## CsBiO2 (Pbcm)
DFT (r2SCAN) results
mean atomic volume: 25.7 A^3/atom

## SrLaNiO4 (Cmcm)
DFT (r2SCAN) results
mean atomic volume: 12.9 A^3/atom

## Ba2CeN2 (R-3m)
r2SCAN+U results
mean atomic volume: 26.4 A^3/atom

## AcTe (Fm-3m)
r2SCAN+rVV10 results
mean atomic volume: 37.1 A^3/atom

## Zn24S23 (Cm)
DFT (r2SCAN) results
mean atomic volume: 19.5 A^3/atom

## Ti6N5 (C2/m)
DFT-PBEsol results
mean atomic volume: 10.1 A^3/atom

## Sr2TiSiO6 (Fm-3m)
DFT (r2SCAN) results
mean atomic volume: 10.8 A^3/atom

## Ta12Au6N5 (C2/m), spin-restricted
DFT (r2SCAN) results
mean atomic volume: 14.9 A^3/atom

## Mg3Ga9As11 (R3m)
DFT (r2SCAN) results
mean atomic volume: 23.0 A^3/atom

## Si6Se (Cmcm)
r2SCAN+rVV10 results
mean atomic volume: 21.2 A^3/atom

## CaSc22TcSe24S24 (P1)
DFT (r2SCAN) results
mean atomic volume: 21.7 A^3/atom

## TiGe2O6 (C2/c)
DFT-PBEsol results
mean atomic volume: 12.9 A^3/atom

## NaBa4SiS4 (I-4)
r2SCANh results
mean atomic volume: 31.7 A^3/atom

## LiCl·H2O (Pmma)
r2SCAN+rVV10 results
mean atomic volume: 10.9 A^3/atom
measured: LiH2ClO (Cmcm): volume 11.26 Å³/atom (173 K, diffraction)

## Cu4NiPt4IrTe11I4 (C2/m)
r2SCAN+rVV10 results
mean atomic volume: 24.4 A^3/atom

## HfPt8 (I4/mmm)
DFT (r2SCAN) results
mean atomic volume: 15.6 A^3/atom

## gadolinium digermanate (Gd2Ge2O7) (P41212)
hybrid DFT (HSE06) results
mean atomic volume: 13.6 A^3/atom
measured: Gd2Ge2O7 (P1): volume 13.02 Å³/atom (diffraction)

## CuMn3O7 (P-1)
r2SCAN+U results
mean atomic volume: 10.3 A^3/atom

## Sc2Ni2In (I41/amd)
DFT (r2SCAN) results
mean atomic volume: 17.4 A^3/atom

## Cs2PtAu2 (Cmce)
r2SCAN+rVV10 results
mean atomic volume: 29.4 A^3/atom

## Y2NiSb2 (I-42d)
r2SCAN+rVV10 results
mean atomic volume: 24.5 A^3/atom

## Ag2Ge13O24 (P2/m)
DFT (r2SCAN) results
mean atomic volume: 10.2 A^3/atom

## As2O5 (C2/c)
DFT (r2SCAN) results
mean atomic volume: 11.4 A^3/atom
measured: As2O5 (P212121): volume 12.07 Å³/atom (diffraction)

## K3BaTcSb3F24 (Pmm2)
DFT (r2SCAN) results
mean atomic volume: 16.6 A^3/atom

## Ni2RhSi6 (Immm)
DFT-PBEsol results
mean atomic volume: 13.6 A^3/atom

## Rh4SnBi (Pmn21)
r2SCAN+rVV10 results
mean atomic volume: 16.2 A^3/atom

## HoNi4Tl (F-43m)
DFT (r2SCAN) results
mean atomic volume: 14.3 A^3/atom

## K3Hg (Cmcm)
r2SCAN+rVV10 results
mean atomic volume: 51.2 A^3/atom

## Sr2RuMoO8 (I-4)
DFT (r2SCAN) results
mean atomic volume: 14.6 A^3/atom

## RbCuSe (P63/mmc)
hybrid DFT (HSE06) results
mean atomic volume: 26.7 A^3/atom

## Mg3Ni3Al2 (R-3m)
DFT (r2SCAN) results
mean atomic volume: 14.6 A^3/atom

## Ca2BiO2(AsO4) (Cmc21)
DFT (r2SCAN) results
mean atomic volume: 14.7 A^3/atom
measured: volume 14.75 Å³/atom (diffraction)